Formula; Space group; System; Theory; Remark; Electron affinity [eV]; experimental value
ZnGeN2; R3m; (11-20) facet, t_film = 8.1 Å; BLYP; -; 4.78; -
3R-MoS2; -; 2D sheet, 2-layer; HSE06@PBE; doubtful; 3.77; MoS2 (P63/mmc): electron affinity 4 eV
HgCd4S5; R3m; (11-20) facet, t_film = 4.2 Å; DFT (LDA); -; 4.26; -
In2NAs; P3m1; (11-20) surface, 3.9 Å film; DFT (PBEsol); -; 3.77; -
PbCdSeTe; P3m1; (11-20) facet, t_film = 9.2 Å; DFT (PBE); -; 3.35; -
GeBi2Te4; R-3m; sheet, 1 layer; r2SCAN+rVV10; -; 4.13; -
Al2PAs; R3m; (11-20) surface, 17.8 Å film; HSE06@PBE; -; 4.23; -
GaInSSe; -; 2D sheet; HSE06@PBE; doubtful; 3.91; -
CrOCl; -; Se substituting for Cl in a sheet, 12.5% Se; PBE+U; doubtful; 5.67; -
Al2GaAs3; I-4m2; (100) surface, 4.0 Å film; DFT (PBEsol); -; 3.79; -
antiferrodistortive TiSrO3; -; (100) facet, t_film = 5.5 Å; rev-vdW-DF2; -; 2.63; TiSrO3 (perovskite, Pm-3m): electron affinity 4.1 eV (single crystal)
GeSiO4; Cmmm; (010) facet, t_film = 6.1 Å; DFT (PBE); -; 5.81; -
Bi4Sb2Te6S3; -; 2D sheet; vdW-DF-C09; -; 4.61; -
chalcopyrite CdGeAs2; I-42d; (110) facet, t_film = 8.4 Å; DFT (PBEsol); -; 4.44; -
Ga2InSe3; Cm; 2D sheet, 2-layer; DFT (LDA); doubtful; 4.54; -
Ga3P2Sb; Imm2; (010) surface, 12.2 Å film; DFT (PBEsol); -; 4.14; -
SiS2; P21/c; 2D sheet, 3-layer; r2SCAN+rVV10; -; 3.25; -
PtS2; P-3m1; 2D sheet, 1-layer-thick film; DFT (r2SCAN); -; 4.64; -
Zn5HgTe6; Cm; (010) facet, t_film = 19.5 Å; DFT (r2SCAN); -; 3.74; -
Sn2SSe; P21/m; 2D sheet, 1-layer-thick film; HSE03; -; 3.27; -
Ga2PSb; -; thin film exposing the (11-20) face, thickness of about 8 Å, with substitution of the outermost Sb by Bi; DFT (PBEsol); -; 3.59; -
BiIn2Ag3O6; C2/m; (010) facet, t_film = 5.1 Å; PBEsol+D3(BJ); -; 3.63; -
ZrGeO4; Cmmm; (010) facet, t_film = 10.0 Å; DFT (PBE); -; 6.18; -
Mg4SiGe; P4/mmm; (101) facet, t_film = 14.5 Å; HSE03; -; 2.76; -